Computed values

Rb2CaHgF6 (#225) by LDA => mean atomic volume 17.0 Å^3/atom
TiWMoCo5 (#38) by PBEsol => mean atomic volume 11.9 Å^3/atom
Li4HF3 (Pm-3m), +0.75% uniaxial strain along [111] by HSE06 => mean atomic volume 8.1 Å^3/atom
MoRh2 (#139) by r²SCAN => mean atomic volume 14.3 Å^3/atom
Fe2Pd3Au (P4/mmm), spins ferromagnetic by PBEsol => mean atomic volume 14.0 Å^3/atom
PbPo (#225) by r²SCAN => mean atomic volume 37.0 Å^3/atom [measured: volume = 35.77 Å³/atom (diffraction)]
BaCuZn3 (#221) by SG4 => mean atomic volume 21.3 Å^3/atom
Y12TlSn3 (P4/mmm) by PBEsol => mean atomic volume 26.9 Å^3/atom
Sr4Zr3SnO12 (#123), P = 2 GPa by rigid-ion Morse (force field) => mean atomic volume 14.0 Å^3/atom
Ba3Mg2Cu2As4 (#164) by PBEsol => mean atomic volume 25.1 Å^3/atom
Ti2AlRuN4 (P-6m2) by HSE06 => mean atomic volume 9.4 Å^3/atom
P4SO6 (#14), P = 1 GPa by rVV10 => mean atomic volume 15.2 Å^3/atom
Ag2AlO4 (#88) by PBEsol => mean atomic volume 10.9 Å^3/atom
MoB (I41/amd), -1.5% uniaxial strain along [001] by HSE06 => mean atomic volume 10.1 Å^3/atom [measured: unstrained MoB (I41/amd): volume = 10.23 Å³/atom (diffraction)]
AlNbO4 (#18), -0.5% biaxial strain parallel to (100) by vdW-DF-cx => mean atomic volume 10.2 Å^3/atom
C8H26Al2N4 (#2), P = 3 GPa by HSE06+D3 => mean atomic volume 7.0 Å^3/atom